Simulation summary

Pt3IrSi2 in No. 115
functional: PET-MAD-S 1.6 (machine-learned potential)
lowest optical phonon at the zone centre (negative if imaginary): 95.32 cm⁻¹

NiPdZn2As2 in No. 115
functional: WC
energy of formation: -0.3 eV per atom

PbCdSn2Se4 in No. 10, -0.75% uniaxial strain along [100]
functional: PBEsol
remark: without LO-TO splitting
top optical phonon: 152 cm⁻¹

Ga5AlN6 in No. 156
functional: HSE06
calculated band gap: 3.3 eV

Sr4O3 in No. 215, on the lattice of Ba4O3
functional: BEEF-vdW
calculated smallest direct gap: 0.461 eV

CsZn4P3 in No. 123, +1.2% uniaxial strain along [001]
functional: MACE-MPA-0 (machine-learned potential)
volume: 22 Å³ per atom
expt.: unstrained CsZn4P3 (P4/mmm): volume 21.56 Å³/atom (200 K, diffraction)

CsVS3 in No. 20
functional: PET-OMat-S (machine-learned potential)
lowest optical phonon at the zone centre (negative if imaginary): -72.81 cm⁻¹

GeSi5 in No. 119, -2% uniaxial strain along [110]
functional: HSE12s
calculated band gap: 0.8 eV

Mg2CaI6 in C2/m
functional: SCAN0
calculated smallest direct gap: 5.625 eV

kullerudite (NiSe2)
functional: LDA
energy of formation: -0.3 eV per atom
expt.: NiSe2 (Pa-3): formation enthalpy -115.5 kJ/mol, or -0.399 eV/atom (298.15 K, direct reaction calorimetry)

YLiSSe in No. 35
functional: MACE-MPA-0 (machine-learned potential)
lowest optical phonon at the zone centre (negative if imaginary): 32.40 cm⁻¹

ZnBe4SSe4 in I-4m2
functional: PBEsol
bulk modulus: 79 GPa